When trigonal PbZnS$_2$O$_8$ (P$\bar{3}$, No. 147) is calculated with MACE-MPA-0 (machine-learned potential), the lowest optical-branch frequency at the BZ center (negative for an imaginary mode) is -63.32 cm^-1.

When dolomite CaMgC$_2$O$_6$ (R$\bar{3}$, No. 148) (ε_[11$\bar{2}$0] = +0.8%, uniaxial) is calculated with hybrid DFT (HSE06), the computed smallest direct gap is 7.678 eV.

When tetragonal Ba$_2$TiGeO$_6$ (P4/mmm, No. 123) (in the unit cell of Ba$_2$ZrGeO$_6$) is calculated with evGW0@PBEsol, the computed smallest direct gap is 3.783 eV and the median optical transition energy E$_{med}$ is 9.225 eV.

We ran DFT (r2SCAN) on orthorhombic Li$_2$PbI$_4$ (Imma, No. 74) and found that its arithmetic mean of the Voigt and Reuss shear moduli is 8.91 GPa, its E$_{VRH}$ is 23.30 GPa, its VRH Poisson's ratio is 0.308, its polycrystalline longitudinal elastic wave velocity v$_l$ is 2.594 km/s and its polycrystalline transverse sound velocity is 1.366 km/s.

We ran DFT (PBEsol) on Sn4ZnTe5 (I4) and found that its ΔE$_f$ is -0.24 eV/atom.

We ran DFT (r2SCAN) on cubic MgZrPd$_2$ (Fm$\bar{3}$m, No. 225) and found that its unit cell dimension a is 6.519 Å, its density ρ is 7.875 g/cm³, its average distance from each atom to its closest neighbor is 2.823 Å and its shortest Pd–X distance (X any atom) is 2.823 Å.

As measured, unstrained NaSbO3 (R-3) has a volume of 12.92 Å³/atom (diffraction). We ran DFT (PBEsol) on orthorhombic NaSbO$_3$ (Cmcm, No. 63) (ε_[010] = +2%, uniaxial) and found that its V/N is 11.7 Å³ per atom.

When monoclinic FeCo$_3$Pt (P2$_1$/m, No. 11) (+1.5% biaxial strain in (001), no Poisson relaxation) is calculated with DFT (PBEsol), the average distance from each atom to its closest neighbor is 2.455 Å, the shortest Co–neighbor distance in the first coordination shell is 2.426 Å and the longest Co bond length in the first coordination shell is 2.810 Å.